Simulation summary

| Compound | Symmetry | System | Functional | Remark | Result | expt. |
|---|---|---|---|---|---|---|
| MgAgAs-type TiPtGe | - | - | HSE06 + spin-orbit coupling | - | n_i at 900 K 4e+16 per cm³ | - |
| monoclinic LaCu₆ | - | - | r²SCAN | - | elastic stiffness constant C55 20.3 GPa; elastic stiffness constant C15 2.6 GPa; elastic stiffness constant C25 3.8 GPa; elastic stiffness constant C35 3.6 GPa | - |
| P63/mmc MoSe2(0001) on P4/nmm Bi2OS2(001) | - | - | r²SCAN+rVV10 with HSE06 band edges | - | valence band offset of MoSe₂ with respect to Bi₂OS₂ 0.08 eV; conduction band offset of MoSe₂ with respect to Bi₂OS₂ 0.81 eV | - |
| monoclinic ZnIn₂Te₂Se₂ | C2, #5 | - | r²SCAN+rVV10 | - | root mean square displacement (RMSD) of Zn along the crystallographic a axis at 298 K 0.127 Å; root-mean-square displacement of zinc atoms along b at 298 K 0.133 Å; rms displacement of Zn along c at 298 K 0.127 Å; root mean square displacement (RMSD) of In along the crystallographic a axis at 298 K 0.118 Å; root-mean-square displacement of indium atoms along b at 298 K 0.121 Å; rms displacement of In along c at 298 K 0.126 Å | - |
| monoclinic PbCo(PO₄)₂ | C2/m, #12 | - | r²SCAN+U | - | Bader partial charge averaged over Pb sites 2.29 e; Bader partial charge averaged over Co sites 1.51 e; Bader partial charge averaged over P sites 3.87 e; Bader partial charge averaged over O sites -1.44 e | - |
| monoclinic KGdP₄O₁₂ | C2/c, #15 | - | r²SCAN + spin-orbit coupling | - | orbital moment of Gd with magnetisation in the [1 0 0.10] direction 0.014 μB; orbital moment of Gd with magnetisation in the [0.32 0 1] direction 0.013 μB | - |
| cubic Sr₂As | Fm-3m, #225 | - | r²SCAN+rVV10 | - | net spin moment 0.00 Bohr magnetons per atom | - |
| trigonal ordered AgGa₀.₅Al₀.₅O₂ | P-3m1, #164 | - | r²SCAN | - | mean linear expansion coefficient α at 1000 K 10.2 10⁻⁶/K; mean linear expansion coefficient α at 1300 K 10.4 10⁻⁶/K | - |
| black P | Cmce, #64 | O_P center | HSE | - | (−/0) acceptor level below the conduction band 0.46 eV | - |
| triclinic Tl₂GeSe₃ | P-1, #2 | Hᵢ center | DD-RSH-CAM | - | (−/+) transition level above the valence band 1.01 eV; (−/+) transition level below the conduction band 0.72 eV | - |
| hexagonal CaAuSb | P6₃/mmc, #194 | - | r²SCAN | - | abs(C_Q) for Au 467 MHz; max. NQR freq. (Au) 234 MHz | - |
| double perovskite Ba₂MgWO₆ | Fm-3m, #225 | Ba_Mg center | r²SCAN with HSE06 band edges | - | zero-phonon line (ZPL) for electron capture at q = +1 3.13 eV; reorganization energy for electron capture by the q = +1 defect 1.56 eV; mean phonon energy E_ph for capture of an electron by the +1 charge state 54 meV; classical CC-diagram barrier to nonradiative electron trapping by a defect of charge +1 0.40 eV; PL peak position for radiative electron capture by the +1 charge state 1.57 eV; emission FWHM at 300 K for electron capture in charge state +1 0.77 eV | - |
| MgIr2Ga | P4/mmm | 193Ir Mössbauer spectrum | r²SCAN | - | Ir quadrupole splitting -0.58 mm/s; electric field gradient V_zz at Ir -3.70 ×10²¹ V/m²; EFG asymmetry parameter η at the Ir site 0.32 | - |
| Tl2OsCl6 | C2/m | - | r²SCAN+rVV10 | - | m_h* (∥ b) 2.1 m_e; hole effective mass along the a axis 48 m_e | - |
| monoclinic FeAl₂Si₂ | C2/m, #12 | - | r²SCAN | - | density of electronic states at ε_F 0.26 per eV per atom | - |
| orthorhombic Cr₂Ni₆Rh | Fmmm, #69 | - | r²SCAN + spin-orbit coupling | - | m_orb(Cr) for M ∥ c 0.008 μB; m_orb(Rh) for M ∥ c 0.011 μB; Cr orbital magnetic moment (spin quantization axis along a) 0.011 μB; Rh orbital magnetic moment (spin quantization axis along a) 0.009 μB | - |
| MoPt2Cu | Pmmm | - | r²SCAN | - | EFG asymmetry parameter η at the Mo site 0.08; electric field gradient V_zz at Pt 10.5 ×10²¹ V/m²; EFG asymmetry parameter η at the Pt site 0.86 | - |
| tetragonal Zr₂RuAu | P4/mmm, #123 | Au-197 Moessbauer spectrometry | r²SCAN | - | Au quadrupole splitting -0.22 mm/s; electric field gradient V_zz at Au -2.05 ×10²¹ V/m²; EFG asymmetry parameter η at the Au site 0.00 | - |
| Ag2TeO3 | P21/c | Ag on Te's site | r²SCAN with HSE06 band edges | - | unpaired electron number in the q = -1 state 2 | - |
| orthorhombic CaTi₂O₅ | Pmmn, #59 | hole carriers | HSE06 + spin-orbit coupling | - | (S²σ/τ)_max at T = 600 K 33 ×10¹⁰ W/(m K² s); (S²σ/τ)_max at T = 900 K 35 ×10¹⁰ W/(m K² s) | - |
| Cu₃VS₄(110) with a Lu₂Sn₂O₇(110) overlayer | - | - | r²SCAN+rVV10 with HSE06 band edges | - | valence band offset of Lu₂Sn₂O₇ with respect to Cu₃VS₄ -2.74 eV; conduction band offset of Lu₂Sn₂O₇ with respect to Cu₃VS₄ -0.29 eV | - |
| paraelectric SbSI | Pnma, #62 | - | revTPSS | - | a-axis lattice constant 8.622 Å; b-axis length 4.076 Å; unit cell dimension c 10.333 Å | a = 8.52, b = 4.1, c = 10.13 Å (diffraction, on the paper's own axes) |
| cubic LiEu₄B₃N₆ | Im-3m, #229 | - | r²SCAN+U | - | Curie temperature 40 K; magnetic transition temperature from mean-field theory (MFT) 55 K; paramagnetic Curie temperature θ_p 55 K; width of the magnon spectrum 8.4 meV; spin-wave stiffness 10 meV Å²; exchange stiffness constant A_ex 0.57 pJ/m | - |
| 2H-MoS2 | P63/mmc | Li on Mo's site | DD-RSH-CAM | further charges may be stable | (−/0) acceptor level above the valence band 0.15 eV; (−/0) acceptor level below the conduction band 1.20 eV; (2−/−) double acceptor level above the valence band 0.91 eV; (2−/−) double acceptor level below the conduction band 0.44 eV | - |